K2PbGeO4 [No. 5]; SevenNet-0+D3(BJ) (machine-learned potential); volume per atom: 17.6 A^3/atom
Sr2AlBiO6 [Fm-3m]; revTPSS; volume per atom: 12.8 A^3/atom
zinc oxide; DFT-LDA; volume per atom: 11.5 A^3/atom; vs measured: volume = 11.90 Å³/atom (293 K, diffraction)
ordered ZrS0.5Se1.5 [No. 156]; PBE+D3(BJ); volume per atom: 23.7 A^3/atom
LiNbSe3 [P4mm]; MACE-MPA-0 (machine-learned potential); volume per atom: 30.3 A^3/atom
AlGeSiO6 [No. 3], biaxially strained by +0.8% in the (001) plane; DFT-LDA; volume per atom: 15.9 A^3/atom
SiO2 [P6422], -1.5% uniaxial strain along [1-100]; GGA-PBEsol; volume per atom: 13.8 A^3/atom; vs measured: unstrained SiO2 (P6222): volume = 13.23 Å³/atom (diffraction)
MgZnGaAl3O8 [R3m]; GGA-PBEsol; volume per atom: 9.7 A^3/atom
rutile nickel fluoride [No. 136], biaxially strained by +2.4% in the (001) plane; PBE+U; volume per atom: 11.7 A^3/atom; vs measured: unstrained NiF2 (P42/mnm): volume = 11.12 Å³/atom (diffraction)
Ge2SiN4 [I-42d], -0.75% biaxial strain in the (100) plane; GGA-PBEsol; volume per atom: 10.6 A^3/atom
Co6PtNi [P-6m2], -1.6% uniaxial strain along [0001]; EAM (force field); volume per atom: 11.3 A^3/atom
SnSi2O6 [No. 21], biaxially strained by +1.5% in the (100) plane; rigid-ion Morse (force field); volume per atom: 17.1 A^3/atom